Crystal & Space group & Case & Method & Remark & Result & measured \\
\hline
Cr$_{2}$GaC MAX phase & - & +2% axial strain in the [0001] direction & TM & - & density of states within about 0.2 eV of the Fermi level 0.768 states/eV per atom; energy relative to the unstrained cell 3.722 meV/atom; uniaxial stress, positive in tension 5.510 GPa & - \\
SrSbAsO$_{6}$ & P312 & - & GGA-PBEsol & - & elastic Debye temperature 446.6 K & - \\
FeIr$_{6}$Cu & P4/mmm & at the lattice parameters of FePt$_{6}$Cu & HSE & - & magnetic moment 0.85 μB per atom & - \\
Co$_{3}$Pd$_{2}$Pt$_{3}$ & P3m1 & - & optB88-vdW & - & density of states within about 0.2 eV of the Fermi level 1.052 states/eV per atom; spin polarisation near the Fermi level -60.36 %; largest spin moment on one atom 1.910 μB & - \\
TaPtSi & Pnma & - & TASK & - & density of states within about 0.4 eV of the Fermi level 0.449 states/eV per atom & - \\
Ba$_{2}$Cu$_{4}$Sn$_{3}$Bi & P$\bar{4}$m2 & biaxially strained by +2% in the (100) plane, cell otherwise fixed & GGA-PBEsol & - & energy relative to the unstrained cell 7.953 meV/atom; mean in-plane stress, positive in tension 2.551 GPa & - \\
MgHg$_{2}$ZnTe$_{4}$ & Pmm2 & - & SCAN & - & electron effective mass 0.04 electron masses & - \\
FeCo$_{2}$PdNi$_{4}$ & P$\bar{4}$m2 & - & EAM (force field) & - & elastic constant C44 98.47 GPa; Poisson's ratio (Hill average) 0.329; longitudinal speed of sound in a polycrystal 5.127 km/s; transverse speed of sound in a polycrystal 2.589 km/s; elastic Debye temperature 381.5 K & - \\
SnS2 & - & sheet & DFT-LDA & - & electron effective mass 0.36 electron masses & - \\
Ti$_{4}$NbW$_{3}$Cu$_{4}$ & P$\bar{1}$ & - & HSE & - & density of states within about 0.4 eV of the Fermi level 0.513 states/eV per atom & - \\
Pt5Se9Te & Cm & -2.4% uniaxial strain along [001] & r²SCAN+D3(BJ) & - & lattice constant a 12.44 Å; lattice constant b 3.797 Å; lattice constant c 13.70 Å; density 9.484 g/cm³; mean distance to the nearest neighbour 2.517 Å; shortest distance from Pt to its first shell of neighbours 2.501 Å & - \\
TaNi7 & Fm-3m & - & MACE-MPA-0 (machine-learned potential) & - & bulk modulus 213 GPa & - \\
Ru3WGe4 & R3 & - & GGA-PBEsol & - & volume 14.4 Å³ per atom & - \\
Ag$_{2}$GeSTe$_{2}$ & Cmc2$_{1}$ & +1.6% axial strain in the [100] direction & HSE & - & onset of strong absorption (10 per μm) 1.415 eV; reflectance at 589 nm 30.89 %; refractive index at 589 nm 3.058; extinction coefficient at 589 nm 1.110; refractive index at 193 nm 1.858; extinction coefficient at 193 nm 1.860 & - \\
CdCoF$_{5}$ & Immm & spins antiparallel between neighbouring (110) planes & GGA-PBEsol & - & magnetic moment 0.00 μB per atom & - \\
HfAlNbN3 & P-3m1, no. 164 & P-3m1 site ordering, fraction of unlike pairs = 0% & HSE & doubtful: it includes the strain energy of another functional's geometry & formation energy -1.29 eV per atom & - \\
CrFe$_{2}$Ni$_{5}$ & I4/mmm & - & GGA-PBEsol & doubtful & lattice constant a 4.925 Å; lattice constant c 7.087 Å; density 8.832 g/cm³; mean distance to the nearest neighbour 2.462 Å & - \\
C16Cl8N2 & P-1 & - & rVV10 & without LO-TO splitting & highest zone-center phonon 2187 cm⁻¹ & - \\
TiRu$_{2}$MoN$_{4}$ & P$\bar{3}$m1 & at the lattice parameters of CrRu$_{2}$MoN$_{4}$ & r²SCAN & - & mean distance to the nearest neighbour 2.101 Å; mean distance from the Ti site to its 6 nearest neighbours 2.038 Å & - \\
3C-SiC & - & biaxially strained by +2% in the (111) plane, cell otherwise fixed & PBE0 & - & theoretical smallest direct gap 6.367 eV & unstrained SiC (3C, F-43m): smallest direct gap = 6.0 eV (298 K) \\
FeCo2Pt3 & Cm & - & HSE & - & volume 14.0 Å³ per atom & - \\
Sb2S2Se & I41md & - & GGA-PBEsol & - & volume 32.8 Å³ per atom & - \\
C$_{22}$H$_{14}$N$_{2}$ & P2$_{1}$/c & at 4.5 GPa & PET-MAD-S 1.6+D3(BJ) (machine-learned potential) & without LO-TO splitting & highest zone-center phonon 3559 cm⁻¹ & - \\
CdGaBiTe & R3m & - & r²SCAN+D3(BJ) & - & density of states within about 0.2 eV of the Fermi level 0.029 states/eV per atom & - \\
B2 PbTe & - & at 1.5 GPa & r²SCAN & - & lattice constant a 3.943 Å; density 9.070 g/cm³; mean distance to the nearest neighbour 3.415 Å; shortest distance from Te to its first shell of neighbours 3.415 Å; longest distance from Te to its first shell of neighbours 3.415 Å; change in volume -3.345 % & PbTe (rock salt, Fm-3m) at ambient pressure: density = 8.2 g/cm³ (300 K) \\
Pb2STe & Pmc21 & - & GGA-PBEsol & - & volume 36.3 Å³ per atom & - \\
SnC$_{2}$N$_{2}$O$_{2}$ & P$\bar{1}$ & - & rev-vdW-DF2 & - & formation energy -0.56 eV per atom & - \\
W$_{2}$C & Pnma & - & PET-OMat-S (machine-learned potential) & - & volume 12.6 Å³ per atom & - \\
Zn$_{6}$Hg$_{2}$S$_{6}$TeSe & Imm2 & +1.6% isotropic strain within the (001) plane & AM05 & - & hole mass (harmonic mean over directions) 0.259 m_e & - \\
Li2C2N2SeS & P1 & - & GGA-PBEsol & - & volume 21.7 Å³ per atom & - \\
cubic MgO$_{2}$ & - & - & HSE & - & theoretical band gap 6.51 eV & MgO2 (Pa-3): optical gap = 4.41 eV (nanostructure, UV-Vis absorption) \\
SrFe$_{2}$O$_{4}$ & Imma & - & GGA-PBEsol & - & elastic Debye temperature 436.6 K & - \\